Calculated properties

α-WB by PBE0 → mean atomic volume 10 Å³ per atom; vs measured: volume 10.27 Å³/atom (diffraction)
orthorhombic AgNbO$_{3}$ (space group Pbcm) by PBE0 → mean atomic volume 12 Å³ per atom; vs measured: volume 12.15 Å³/atom (292 K, diffraction)
rhombohedral Bi2Te3 (space group R-3m) by RPBE (remark: it relaxed far from the starting structure) → mean atomic volume 46 Å³ per atom; vs measured: volume 33.95 Å³/atom (diffraction)
monoclinic Ba$_{6}$BiB$_{3}$S$_{12}$ (space group P2$_{1}$/c) by LAK → mean atomic volume 27 Å³ per atom; vs measured: volume 25.68 Å³/atom (293 K, diffraction)